With the study of a defect (r²SCAN+rVV10, against HSE06's band edges), we obtain for the hydrogen interstitial in K₃GePo₃ [C2/c, #15] a defect formation enthalpy at mid-gap E_F under the growth conditions most favourable to the defect of 1.48 eV and an E_f(H_i⁺, E_F = E_VBM) of 0.82 eV.
With r2SCAN, we obtain for Ag₂ScLi [Fm3̄m, #225] a density of 6.16 g/cc, an energy above the convex hull of competing phases of 60 meV per atom, a cohesion energy of 3.00 eV per atom and a total DOS at the Fermi energy of 0.83 per eV per atom.
Calculations on YSbO₃ [P2₁/c, #14] with r2SCAN yield a bulk modulus B_0 of 34 GPa.
Calculations on a (001)-oriented surface of Ag₃Sb [Pmmn, #59] (slab: large) with RPBE yield a DFT (RPBE) adsorption energy for S* of 0.06 eV.
Calculations on the (210) surface of TmIrGa [Pnma] with r2SCAN (remark: on (210), nearest to Ir) yield a r2SCAN dissociative adsorption energy of CH₄ (adjacent fragments) of 0.04 eV.
With HSE06, we obtain for Zn₂NH₂F₃ [Amm2, #38] a theoretical VBM–CBM gap of 3.64 eV.
With r²SCAN+rVV10, we obtain for Nb₂HfTe₉ [P2₁/m, #11] an average volume per atom of 28.0 Å³/atom.
With the study of a defect in HSE06 (in r²SCAN+rVV10's lattice), we obtain for the hydrogen interstitial in HfTa₂O₁₁P₂F₂ [P2₁, #4] a H⁺ interstitial formation energy at the valence band edge with respect to gas-phase H₂ (HSE06 hybrid functional) of -2.71 eV.
Calculations on AlOF [Pnma] with r2SCAN yield a density of 3.33 g/cc, an energy above the convex hull of competing phases of 35 meV per atom and a cohesion energy of 5.96 eV per atom.
Calculations on Os₄TaHfSc₂ [R3̄m, #166] with r2SCAN yield a density of 15.34 g/cc, an energy above the convex hull of competing phases of -9 meV per atom, a cohesion energy of 7.49 eV per atom and a total DOS at the Fermi energy of 0.26 per eV per atom.
With r²SCAN+rVV10, we obtain for K2BiS2 [P-1] a net magnetic moment μ of 0.00 μ_B/atom.
Calculations on InAsSe₃ [R3̄, #148] with r²SCAN+rVV10 yield a shear modulus of 20 GPa and a Young's modulus of 49 GPa.
Calculations on a (102)-oriented surface of CuAg₂SbS₄ [I4̄2m, #121] with r2SCAN yield a work function φ of 5.65 eV.
Calculations on a (110)-oriented surface of Ru₂LaB₂ [Fddd, #70] with r²SCAN+rVV10 yield a surface energy σ of 2.06 J/m^2.
With r2SCAN, we obtain for Pd₃Ni₃Mo₂W [Pmmm, #47] a density of 11.94 g/cc, an energy above the convex hull of competing phases of 41 meV per atom, a cohesion energy of 5.08 eV per atom and a total DOS at the Fermi energy of 0.61 per eV per atom.
With r2SCAN, we obtain for a (123)-oriented surface of Ga₂Ni [Immm, #71] (ISPIN = 1) a surface energy σ of 1.17 J/m^2.
With r2SCAN, we obtain for WMo2C3 [R32] a bulk modulus B_0 of 377 GPa.
With r2SCAN, we obtain for the (10-10) surface of NiCu2Al3 [P-3m1] (no spin) a work function φ of 4.64 eV.
Calculations on AcLa₂S₄ [Cmcm, #63] with PBEsol yield a heat of formation of -2.18 eV per atom.
With HSE06, we obtain for VNa₂Cl₆ [P3̄, #147] a theoretical E_g (direct) of 2.33 eV.
In the lab, Tl2Te (C2/c) shows a volume of 32.68 Å³/atom (293 K, diffraction). With PBEsol, we obtain for thallium(I) telluride [Fm3̄m, #225] an average volume per atom of 37.7 Å³/atom.
Calculations on RhCu₆La₇O₂₁ [R3̄, #148] with r2SCAN yield an average volume per atom of 11.7 Å³/atom.
With r2SCAN, we obtain for CrIn₂₈Mg₃N₃₂ [P3m1, #156] a bulk modulus B_0 of 136 GPa.
With r2SCAN, we obtain for Ac3Cu4Si4 [I4/mmm] a theoretical VBM–CBM gap of 0.00 eV.